| crystal | symmetry | case | measured | theory | remark | result |
|---|---|---|---|---|---|---|
| monoclinic BaBiO3 | C2/m | - | highest zone-centre phonon = 570 cm⁻¹ (monoclinic distorted perovskite, Raman scattering) | DFT (PBEsol) | without LO-TO splitting | ω_max(Γ) 480 cm⁻¹ |
| B2AsSb | R3m | - | - | SG4 | - | average volume per atom 15.6 A^3/atom |
| Cs2MoF5 | P4/mmm | +1.5% (001) biaxial strain | - | HSE06 hybrid DFT | not the ground state | average volume per atom 24.4 A^3/atom |
| ScBiS3 | R3c | -1.6% uniaxial strain along [1-100] | - | PET-OMAD-S (machine-learned potential) | - | lowest q = 0 optical phonon frequency ν_opt (minus sign if imaginary) 58.44 cm⁻¹ |
| PbBrI | R-3m | - | - | r2SCAN+D3(BJ) | - | calculated E_g^dir 2.481 eV |
| ZrSn2Se6 | P-3m1 | using the ZrPt2Se6 cell parameters | - | HSE06+D3(BJ) | - | calculated energy gap 0.00 eV |
| ScAlO2Cl2 | Pmm2 | - | - | rVV10 | - | heat of formation -2.80 eV atom⁻¹ |
| W5Ta4 | C2/m | - | - | r2SCAN meta-GGA | - | lowest q = 0 optical phonon frequency ν_opt (minus sign if imaginary) 83.79 cm⁻¹ |
| Ru3Al2Sn | P-3m1 | - | - | MACE-MPA-0 (machine-learned potential) | - | heat of formation -0.46 eV atom⁻¹ |
| Cu2ZnY2Se5 | Cm | using the Cu2ZnIn2Se5 cell parameters | - | DFT (PBEsol) | without LO-TO splitting | ω_max(Γ) 257 cm⁻¹ |
| NbRu3Al2 | Cmmm | - | - | HSEsol | - | electronic DOS in a window of about ±0.2 eV centered on the Fermi energy 0.205 states/eV per atom |
| In2GaAlAs3P | Cm | +2% biaxial strain in the (001) plane, other dimensions held | - | HSE06 hybrid DFT | - | mean nearest-neighbor separation 2.491 angstrom; shortest center-to-vertex distance in the In coordination polyhedron 2.587 angstrom; maximum distance from In to its first-shell neighbors 2.683 angstrom |
| Si5C | P3m1 | pressurized to 4 GPa | - | r2SCAN meta-GGA | - | electronic DOS in a window of about ±0.2 eV centered on the Fermi energy 0.090 states/eV per atom |
| KAgO2 | C2/c | +1% (001) biaxial strain | - | r2SCAN meta-GGA | - | maximum distance from K to its first-shell neighbors 2.965 angstrom; strain component in the direction normal to (001) -0.309 % |
| CoCu5 | P4/mmm | +0.75% uniaxial strain along [001] | - | r2SCAN meta-GGA | - | electronic DOS in a window of about ±0.2 eV centered on the Fermi energy 0.391 states/eV per atom; spin polarisation in the vicinity of the Fermi level -32.38 %; maximum site-projected spin moment 1.950 μB; strain-induced change in total energy 0.237 meV/atom; uniaxial stress (tension positive) 0.916 GPa |
| TaAl | P6_3/mmc | - | - | SCAN | - | average volume per atom 16.8 A^3/atom |
| SrAuSb | P-6m2 | ε_[11-20] = -1.6%, uniaxial | - | DFT (PBEsol) | - | electronic DOS in a window of about ±0.2 eV centered on the Fermi energy 0.218 states/eV per atom; strain-induced change in total energy 2.306 meV/atom; uniaxial stress (tension positive) -1.517 GPa |
| Sc4Pd4Ag3Au | Imm2 | - | - | DFT (PBEsol) | - | heat of formation -0.66 eV atom⁻¹ |
| Zn6S5Se | C2/m | - | - | PET-MAD-S 1.6 (machine-learned potential) | - | average volume per atom 16.6 A^3/atom |
| GeSc4STe6 | P-3m1 | - | - | r2SCAN+rVV10 | - | unit-cell edge length a 4.054 angstrom; cell length c 23.46 angstrom; ρ 5.223 g/cm^3; mean nearest-neighbor separation 2.847 angstrom |
| SrCO3 | R3m | - | SrCO3 (Pnma): longitudinal speed of sound = 5.3 km/s (isotropic average from Brillouin elastic constants), transverse speed of sound = 2.8 km/s (isotropic average from Brillouin elastic constants) | HSE06 hybrid DFT | - | single-crystal elastic constant C13 29.40 GPa; single-crystal elastic constant C33 55.86 GPa; single-crystal elastic constant C44 22.55 GPa; ν_VRH 0.260; polycrystalline longitudinal sound velocity 5.066 km s⁻¹; polycrystalline transverse sound velocity 2.885 km s⁻¹ |
| RbKZn2F6 | Fm-3m | - | - | DFT (PBEsol) | - | polycrystalline transverse sound velocity 2.874 km s⁻¹; θ_D from elastic constants 400.7 K |
| Si7C | I-42m | at 5 GPa | - | DFT (PBEsol) | without LO-TO splitting | ω_max(Γ) 740 cm⁻¹ |
| MgHg3S2Te2 | Pm | - | - | r2SCAN meta-GGA | - | shortest center-to-vertex distance in the Mg coordination polyhedron 2.428 angstrom; maximum distance from Mg to its first-shell neighbors 2.428 angstrom |
| GaNbO4 | I-4 | ε_[110] = +1%, uniaxial | unstrained GaNbO4 (C2): volume = 12.59 Å³/atom (diffraction) | DFT-LDA | - | average volume per atom 24.9 A^3/atom |
| In2Ga2PSb3 | P3m1 | ε_[0001] = -0.8%, uniaxial | - | DFT (PBEsol) | without LO-TO splitting | ω_max(Γ) 305 cm⁻¹ |
| 1T-HfSe2 | - | - | - | r2SCAN+rVV10 | - | average volume per atom 25.2 A^3/atom |
| Ca2CdSbBi | Cmc21 | - | - | HSE06 hybrid DFT | - | calculated energy gap 0.66 eV |
| AgCuAl2O4 | P-6m2 | - | - | r2SCAN meta-GGA | doubtful: two programs disagree under PBEsol | calculated energy gap 1.33 eV |
| Hg2SeTe | R3m | - | - | DFT (PBEsol) | without LO-TO splitting | ω_max(Γ) 167 cm⁻¹ |
| K4Pd2SO5 | Cm | - | - | HSE06 hybrid DFT | - | average volume per atom 15.6 A^3/atom |
| AlB4N5 | I-4m2 | - | - | DFT (PBEsol) | without LO-TO splitting | ω_max(Γ) 1189 cm⁻¹ |